Calculated properties

Task: estimate the r²SCAN result for MnCoCuGe2 [Pmma].
Answer: cell volume per atom 13.5 A^3/atom

Task: estimate the r²SCAN result for Bi2ZnO4 [P4/ncc].
Answer: magnetization M 0.00 μB/atom

Q: What does r²SCAN give for CaMg3GeN4 [Cm]?
A: The E_f is -0.85 eV/atom.

Task: estimate the HSE06 result for Bi2AsS2 [P-1].
Answer: theoretical bandgap energy 0.98 eV

Task: estimate the r²SCAN+rVV10 result for zeta-Cu10Sn3 [P63/m].
Answer: cell volume per atom 13.7 A^3/atom
In experiments on Cu10Sn3 (P63/m), the volume is 14.02 Å³/atom (diffraction).

Task: estimate the r²SCAN result for Pb2VO2(SeO3)2Cl(10-2) surface [P21].
Answer: ionisation energy 6.93 eV

Q: What does r²SCAN give for Pd8Au2Tl(51-1) surface [C2/m]?
A: The workfunction is 5.06 eV.

Task: estimate the the study of adsorption in HSE06+D4 (starting from r²SCAN's structures) result for Zr4Rh2N(111) surface [Fd-3m].
Answer: energy of adsorption of CO from the D4-corrected HSE06 hybrid functional -3.20 eV

Q: What does r²SCAN+rVV10 give for MnWO4 [P2/c]?
A: The theoretical bandgap energy is 1.80 eV.

Q: What does r²SCAN give for Ba2ZnTeO6(111) surface [Fm-3m]?
A: The surface energy γ is 0.96 J/m2.

Task: estimate the the study of doping limits (r²SCAN, against HSE06's band edges) result for Ag2InBS4 [I-4].
Answer: n-type Fermi-level pinning position below the conduction band edge 0.844 eV and p-type doping limit above the VBM 0.07 eV

Q: What does r²SCAN give for Nb2Mn3Co(11-22) surface [P63/mmc]?
A: The surface energy γ is 2.37 J/m2.

Q: What does r²SCAN+rVV10 give for Sc5Pb3 [P63/mcm]?
A: The mass density is 7.33 g/cc, the formation energy with respect to competing phases is -73 meV atom⁻¹, the cohesive energy Ec is 4.41 eV/atom and the N(EF) is 0.62 per eV per atom.

Q: What does r²SCAN+rVV10 give for Hg7Cd8TcTe8S8 [P1]?
A: The magnetization M is 0.00 μB/atom.

Task: estimate the r²SCAN result for Mg14AgAl [P4/mmm].
Answer: mass density 2.30 g/cc, formation energy with respect to competing phases 36 meV atom⁻¹, cohesive energy Ec 1.90 eV/atom and N(EF) 0.37 per eV per atom

Q: What does r²SCAN give for Y2NiAlGe5 [Amm2]?
A: The cell volume per atom is 19.2 A^3/atom.